Computed values

Compound  Symmetry  Case  Method  Remark  Result  expt.
WTeS  C2/m  2D sheet, 1L  vdW-DF2  -  conduction band minimum below the vacuum level 4.03 eV  -
In3P2As  Imm2  -  DFT-LDA  -  bulk elastic modulus 67 GPa  -
Cd5Se4Te  I-4m2  (100) slab, 4.5 Å thick film  optB88-vdW  -  theoretical energy gap 1.79 eV  CdSe0.8Te0.2 (alloy, P63mc): band gap = 1.56 eV (film, optical absorption)
CoNiSi4  Imma  neutral Si vacancy (V_Si) (next to 1 Co and 3 Ni), 24-atom host supercell, chemical potentials taken from the elemental phases  r²SCAN  doubtful: it includes the strain energy of another functional's geometry  formation enthalpy 2.24 eV  -
gallium(II) sulfide  -  Pb at the Ga position (Pb_Ga) in a sheet, 1-in-18 replacement  GGA-PBE  doubtful  conduction band minimum below the vacuum level 4.40 eV  -
ruthenium dioxide  P42/mnm  (100) slab, 6.7 Å thick film  GGA-PBEsol  -  work function Φ 5.66 eV  RuO2 (P42/mnm): work function = 4.95 eV (uniformly oxidised above 600 C)
AuPdZn2  Fm-3m  (110) surface, 8.8 Å film  GGA-PBE  -  surface energy 0.91 J m-2  -
delafossite YCuO2  R-3m  (11-20) slab, 7.0 Å thick film  HSE  -  theoretical min. direct gap 3.401 eV  -
RuCuAl  F-43m  (110) slab, 7.9 Å thick film  GGA-PBEsol  -  surface energy 1.69 J m-2  -
VCoSi  F-43m  neutral vanadium antisite on the Co site, 24-atom host supercell, chemical potentials taken from the elemental phases  GGA-PBEsol  -  formation enthalpy 4.40 eV  -
lithium chromium titanate  Imma  neutral Cr vacancy (V_Cr), supercell of 28 atoms  PBE+U  doubtful  theoretical largest spacing between adjacent energy levels near the Fermi level 0.768 eV  -
GeTiO4  P-421m  (100) slab, 6.8 Å thick film  GGA-PBE  -  surface energy 0.66 J m-2  -
2H-silicon carbide  -  neutral C vacancy (V_C), -0.75% biaxial (0001) strain, 48-atom supercell, Si-rich conditions  DFT-LDA  doubtful: it includes the strain energy of another functional's geometry  formation enthalpy 4.34 eV  -
O3-lithium cobalt oxide  -  -  RPBE  -  E_f -1.37 eV per atom  formation enthalpy = -678.1 kJ/mol (powder, 298 K, high-temperature oxide melt drop solution calorimetry)
ScGa2AlN4  Cm  -  GGA-PBE  -  electron effective mass 0.36 mₑ  -
BiCu  P63/mmc  (11-20) surface, 4.4 Å film  WC  -  theoretical energy gap 0.00 eV  bulk BiCu (NiAs type, P63/mmc): band gap = 0 eV (a metal, no gap)